Calculated properties

Compound, Space group, Case, Theory, Remark, Result, experiment
CaCrF₆, "R3̄, No. 148", -, r²SCAN+rVV10, -, max. atomic spin moment ms 1.722 μB, -
Eu₂O₂S, "P3̄m1, No. 164", -, HSE06, -, max. atomic spin moment ms 5.911 μB, -
CrSCl, "Pmmn, No. 59", "+1% biaxial strain in the (001) plane, other dimensions held", HSE06, -, max. atomic spin moment ms 2.846 μB, -
Gd₂S₂Te, "P3̄m1, No. 164", -, CAM-B3LYP, -, max. atomic spin moment ms 6.869 μB, -
Ba₃Ti₂MnO₉, "P6₃/mmc, No. 194", -, r2SCAN, -, max. atomic spin moment ms 2.870 μB, -
Ta₃VO₈, "I4̄2m, No. 121", -, HSE06, -, max. atomic spin moment ms 1.915 μB, -
O'3-NaNiO₂, "C2/m, No. 12", -0.75% biaxial strain in the (001) plane, LDA+U, -, max. atomic spin moment ms 1.024 μB, "unstrained NaNiO2 (monoclinic Jahn-Teller distorted layered structure, C2/m): ordered moment = 1 μB (powder, for Ni, neutron diffraction)"
MnTi₂Se₄, "C2/m, No. 12", spins up-up-down, LDA (VWN), -, max. atomic spin moment ms 3.403 μB; energy difference ΔE with respect to the FM-initialised solution 23.29 meV per Mn atom, -
rhodochrosite (MnCO₃), -, -2% uniaxial strain along [0001], r2SCAN, -, "max. atomic spin moment ms 4.560 μB; strain energy 1.159 meV atom⁻¹; σ (uniaxial, tension positive) -1.968 GPa", "unstrained MnCO3 (calcite, R-3c): ordered moment = 5 μB (for Mn)"
Na₃RuF₇, "Cm, No. 8", -, HSE06, -, max. atomic spin moment ms 1.388 μB, -
Mg₄ZrTaFe₂Rh₈, "I4/mmm, No. 139", -, OFR2, -, max. atomic spin moment ms 3.297 μB, -
Cu₃As₂O₈, "P1̄, No. 2", -1.5% uniaxial strain along [100], r2SCAN, not the ground state, "max. atomic spin moment ms 0.724 μB; strain energy 0.739 meV atom⁻¹; σ (uniaxial, tension positive) -1.290 GPa", -
AgCrP₂S₆, "P2/c, No. 13", +1.2% uniaxial strain along [001], HSE06, not the ground state, max. atomic spin moment ms 2.907 μB, -
beta-Mn₂V₂O₇, "C2/m, No. 12", -, r2SCAN, -, max. atomic spin moment ms 4.163 μB, "Mn2V2O7 (alpha, triclinic, P-1): ordered moment = 5.19 μB (single crystal, for Mn, 4 K, single-crystal neutron diffraction refinement)"
BaMnS₂O₈, "R3̄, No. 148", -, r2SCAN, -, max. atomic spin moment ms 4.603 μB, -
TiNb3S4Se4, P3m1, at 1.5 GPa, HISS, -, max. atomic spin moment ms 0.645 μB, -
Fe₂Te, "Cmcm, No. 63", -, HISS, -, max. atomic spin moment ms 3.133 μB, -
C8H24N6NiO4, P-1, -, HSE06+SOC, -, max. atomic spin moment ms 1.632 μB; largest orbital moment magnitude on any atom 0.126 μB, -
GdO₂, "C2/m, No. 12", -, HISS, -, max. atomic spin moment ms 6.927 μB, -
TaCoSi, F-43m, on the lattice of WCoSi, r2SCAN, -, max. atomic spin moment ms 0.000 μB, -
Cs₂RuI₆, "Fm3̄m, No. 225", on the lattice of Rb2RuI6, PBEsol, -, max. atomic spin moment ms 1.212 μB, -
SrV10O15, Cmce, +1% uniaxial strain along [010], PBEsol, -, "max. atomic spin moment ms 1.257 μB; strain energy 0.848 meV atom⁻¹; σ (uniaxial, tension positive) 2.113 GPa", -
C₇H₇Cl₂CuN₇, "P1̄, No. 2", at 1.5 GPa, r²SCAN+D3(BJ), -, max. atomic spin moment ms 0.611 μB, -
WNi₄Al, "F4̄3m, No. 216", -, HSE03, doubtful, max. atomic spin moment ms 0.466 μB, -